Calculated properties

formula & symmetry & case & method & remark & result & lab value \\
\hline
Ni2AlIn & Pmma & +2.4% shear strain between [010] and [100] & BEEF-vdW & - & theoretical energy band gap 0.0 eV & - \\
Al5 Nb1 Ti6 & Cmmm, #65 & - & SevenNet-l3i5 (machine-learned potential) & doubtful: it relaxed to a cell whose proportions differ from the given one's by over 8% & wavenumber of the lowest-lying optical phonon at the Brillouin zone centre (negative if imaginary) -79.09 cm^-1 & - \\
Cr1 Ru5 Si4 & P4/mmm, #123 & - & r²SCAN & not the ground state; doubtful & electron spin polarization in an energy window around E$_F$ 62.03 % & - \\
In1 Sc3 Zn2 & P4/mmm, #123 & - & PBEsol & - & theoretical energy band gap 0.0 eV & - \\
Ag4 Fe2 S1 Se7 Sn2 & Pm, #6 & - & r²SCAN & - & highest spin moment of any atom 3.384 Bohr magnetons & - \\
MnO & P63mc & on the lattice of CdO & PBEsol & - & total magnetic moment per atom 2.5 μ_B/atom & - \\
PbVO3 & P21/m & spins ferromagnetic & HSE06 & - & total magnetic moment per atom 0.2 μ_B/atom & - \\
Bi1 I6 In1 Na2 & R3, #146 & under biaxial strain of -1% in the (0001) plane & HSE06 & - & theoretical energy band gap 2.2 eV & - \\
Ag6 In1 Mg5 & Immm, #71 & - & r²SCAN & - & elastic-constant Debye temperature T$_D$ 256.2 K & - \\
SC16 GaAs & - & - & r²SCAN & - & VRH shear modulus G 50.33 GPa; aggregate Young's modulus Y (VRH) 120.9 GPa; elastic tensor component C$_{11}$ 134.4 GPa; elastic tensor component C$_{12}$ 33.87 GPa; elastic tensor component C$_{44}$ 50.38 GPa; empirical Vickers hardness estimate 7.600 GPa & GaAs (F-43m): shear modulus 46.6 GPa, Young's modulus 117 GPa; GaAs (phase not stated): Knoop hardness 750 kgf/mm² (single crystal, 25 g indentation load) \\
SrZnF4 & Cmcm & - & PBEsol & - & formation enthalpy -3.1 eV per atom & - \\
C18H12N2Se2 & P-1 & - & HSE06+D3(BJ) & doubtful: it relaxed to a cell whose proportions differ from the given one's by over 8% & V/N 11 Å³/atom & - \\